Calculated properties

Formula & Symmetry & Method & Result & experimental value \\
\hline
Mo$_2$TiTa & C2/m & r2SCAN+D3(BJ)-ATM+SOC & electronic DOS in a window of about ±0.2 eV centered on the Fermi energy 1.034 states/eV per atom; mean Fermi velocity ⟨v$_F$⟩ 4.630 10⁵ m/s & - \\
PbIn$_2$HgBr$_4$ & C2/m & evGW0@r2SCAN & calculated band gap 2.22 eV & - \\
Cu$_2$MgCa$_3$ & P4/mmm & AM05 & electronic DOS in a window of about ±0.4 eV centered on the Fermi energy 0.734 states/eV per atom & - \\
NaAlI4 & I-4 & vdW-DF-cx & mean atomic volume 42.8 Å^3/atom & NaAlI4 (Pnma): volume 41.29 Å³/atom (diffraction) \\